At the LDA level, tetragonal ordered Cd₀.₂Zn₀.₈Se in I-4m2 shows a hole mass (harmonic mean over directions) of 0.189 m_e.
According to LDA, trigonal ZrTe₂ in P-3m1 has a density of states within about 0.2 eV of the Fermi level of 0.314 states/eV per atom, a mean Fermi velocity of 5.272 10⁵ m/s, a shear modulus (Hill average) of 24.12 GPa, a Young's modulus (Hill average) of 58.73 GPa, an elastic constant C11 of 82.31 GPa and an elastic constant C12 of 18.34 GPa.
At the GGA-PBEsol level, tetragonal NiSi₂ in I4/mmm shows a formation energy of -0.07 eV per atom. When NiSi2 (CaF2 type, Fm-3m) is measured, the formation enthalpy is -20.7 kcal/mol.
According to BLYP, SnSiC2 in R3m (remark: without LO-TO splitting) has a highest zone-center phonon frequency of 762 cm⁻¹.
According to GGA-PBEsol, orthorhombic Na₂YTe₂F in Cmmm has a mean electron effective mass of 0.33 electron masses.
At the GGA-PBEsol level, GdPd3B in Pm-3m shows a density of 10.35 g/cm³, a mean distance to the nearest neighbour of 2.315 Å, a lattice constant a of 4.276 Å and a mean distance from the Pd site to its 2 nearest neighbours of 2.138 Å. In the lab, it shows a = 4.146 Å (diffraction).
According to TPSS, La2RuAlO6 in P4/mmm (at 12 GPa) has a density of states within about 0.2 eV of the Fermi level of 0.263 states/eV per atom, a spin polarisation near the Fermi level of -28.19 % and a largest spin moment on one atom of 0.529 μB.
According to revPBE, orthorhombic YAlS₃ in Imma has a computed smallest direct gap of 1.300 eV.